Calculated properties

WC run on YGaAl2N4 in Pm, with the lattice vectors of InGaAl2N4 finished: computed Eg^dir = 3.005 eV
HSE06@PBE run on GaInN2 in R-3m, under biaxial strain of -1.2% in the (0001) plane finished: computed Eg^dir = 1.834 eV [experiment: In0.5Ga0.5N (alloy, wurtzite, P63mc): band gap = 1.75 eV (film, 295 K, optical absorption)]